First-principles data

1. RaGe₂Br₆ in #123: HSE computed energy gap 1.22 eV
2. Sr₃PbO₄ in #221: HSE computed energy gap 2.18 eV
3. cubic GeSe: HSE computed energy gap 0.10 eV [experiment: GeSe (Pnma): band gap 1.0 eV (single crystal, optical absorption)]
4. K₄PdH₄Te in #12: HSE computed energy gap 2.89 eV
5. SiH₂ in #62: HSE computed energy gap 3.84 eV
6. TlBC4N4 in I-4m2: HSE computed energy gap 6.51 eV
7. NaAuAs₂I₈ in #5: HSE computed energy gap 2.31 eV
8. HfCo₂Ge₂ in #139: r²SCAN computed energy gap 0.00 eV
9. LiI in P4/nmm: HSE06+D3 computed energy gap 4.88 eV [experiment: LiI (rock salt, Fm-3m): band gap 6.1 eV (mostly low-temperature values)]
10. Bi₂TeI in #166: HSE computed energy gap 0.00 eV
11. rutile TiO2 in P42/mnm, start: r²SCAN: GW (G₀W₀@r2SCAN) computed energy gap 3.38 eV [experiment: band gap 3.06 eV (rutile)]
12. BaZnO2 in Cmcm: HSE computed energy gap 2.69 eV